Computed values

Within hybrid DFT (HSE06), NiMg$_2$O$_4$ in Cmmm is found to have a calculated minimum direct band gap of 3.237 eV and a harmonic mean of the directional hole effective masses of 2.206 m_e. Experiment gives unstrained SiO2 (P42/mnm) an optical gap of 8.75 eV (single crystal, 290 K, optical absorption threshold). moganite (silicon(IV) oxide) (-1.5% [100] uniaxial strain) was studied in DD-r²SCANH, where its calculated minimum direct band gap equals 10.58 eV. Within DD-r²SCANH, indium pyrosilicate (In$_2$Si$_2$O$_7$) in Fd-3m is found to have a calculated minimum direct band gap of 5.369 eV. Measurements on ZnO (P63mc) find a band gap of 3.37 eV (powder, 10 K, photoluminescence). Within rSCAN, zinc monoxide (ZnO) is found to have a calculated minimum direct band gap of 1.224 eV. Within sX-LDA, Ga4PAsSb2 in Amm2 (at 1 GPa) is found to have a calculated minimum direct band gap of 0.400 eV and a median photon energy of the optical transitions of 3.870 eV. C18H12N2Se2 in C2 was studied in HSEsol, where its calculated minimum direct band gap equals 3.601 eV and its harmonic mean of the directional hole effective masses equals 2.079 m_e. Within optB88-vdW, C4H20Cl6Ir2O6 in P-1 (+3% uniaxial strain along [100], other dimensions held) is found to have a calculated minimum direct band gap of 2.149 eV. CsRbK$_{2}$Ca$_{4}$Sb$_{4}$ in I4mm, tetragonal was studied in SCAN0, where its calculated minimum direct band gap equals 3.077 eV.